When a neutral C monovacancy (VC) (next to 2 Hf, 3 Nb and 1 W) in HfNb4WC4 (hafnium niobium tungsten carbide) in P-1, No. 2 (30-atom cell, from the pure elements) is calculated with PBEsol, the formation energy E_f is 1.65 eV. We ran PBEsol on S incorporated on the N sublattice (SN) (next to 3 Hf and 3 Zr) in Hf3Zr4TiN8 (hafnium zirconium titanium nitride) in R-3m, No. 166 (1 in 16) and found that its density of states within about 0.4 eV of the Fermi energy is 0.347 states/eV per atom. We ran HSE06 on Mg2Ge2Sb3As in C2 and found that its average distance d_avg from As to the 4 nearest atoms is 2.544 Å and its average distance d_avg from Sb to the 4 nearest atoms is 2.729 Å. When a (100) slab of V-Ru-Ag compound VRuAg2 in P4/nmm, No. 129 (8.8 Å film) is calculated with r2SCAN+SOC, the calculated band gap Eg is 0.00 eV. We ran r2SCAN on Al incorporated on the Pb sublattice (AlPb) (site 1 of 5) in Pb5Sn2S5Se2 in Cm, No. 8 (1 in 15) and found that its a is 7.336 Å, its length of lattice vector b is 4.229 Å, its unit-cell parameter c is 24.05 Å, its average distance from the dopant site to its 6 nearest neighbors is 2.583 Å and its volume change per atom is -1.171 %. We ran PBEsol on Co8Fe4SiGe3 in Pm-3m and found that its density of states within about 0.4 eV of the Fermi energy is 0.883 states/eV per atom, its maximum local spin moment is 2.794 μ_B and its mixing energy relative to Co2FeSi and Co2FeGe in the Pm-3m structure is 0.338 meV atom⁻¹. We ran HSE06 on Cs2Ti2TeSe3 in P1, No. 1 and found that its magnetic moment is 0.25 μB/atom. We ran HISS on the (10-10) surface of NbCu2 in P6/mmm (11.0 Å film) (remark: doubtful: it includes the strain energy of another functional's geometry) and found that its surface energy per unit area is 2.40 J/m². We ran LDA on a freestanding sheet of In2ZrI6 (indium zirconium iodide) in R-3, No. 148 (2 layers) and found that its calculated band gap Eg is 1.33 eV. We ran PBEsol on Tl2Te in Cmcm and found that its volume per atom is 34.5 A^3/atom. Measurements on Tl2Te (C2/c) find a volume of 32.68 Å³/atom (293 K, diffraction). We ran HSEsol+SOC on the La2AuP2O (110) surface in C2/m, No. 12 (8.0 Å film) and found that its calculated smallest valence-to-conduction band gap at the same k-point is 0.962 eV. When SrLaTi2O6 (strontium lanthanum titanium oxide) in P4/mmm, No. 123 is calculated with MS1, the calculated band gap Eg is 0.00 eV.